Calculated properties

Calculations on BrF3 in Cmc21 with r²SCAN+rVV10 yield a bulk modulus of 19 GPa.
With r²SCAN+U, we obtain for F₁₅Fe₂Mn₂Os in C2/c a bulk modulus of 23 GPa.
With r2SCAN, we obtain for Zr4CN3 in Pm-3m a bulk modulus of 256 GPa.
With r²SCAN+U, we obtain for Cr₂O₄Si in I-42m a bulk modulus of 108 GPa. Experiment gives Cr2O4Si (Fddd) a bulk modulus of 94.7 GPa (single crystal, high-pressure single-crystal X-ray diffraction to 9.2 GPa).